First-principles data

According to r²SCAN with spin–orbit coupling, WO$_3$ (tungstic oxide) [No. 167] has a r2SCAN gap with the coupling of 1.24 eV. In the lab, WO3 (monoclinic, P21/c) shows a band gap of 2.61 eV (powder, UV-vis diffuse reflectance).
At the r²SCAN with spin–orbit coupling level, Ta$_3$SeBr$_6$Cl [No. 156] shows a r2SCAN gap with the coupling of 0.96 eV.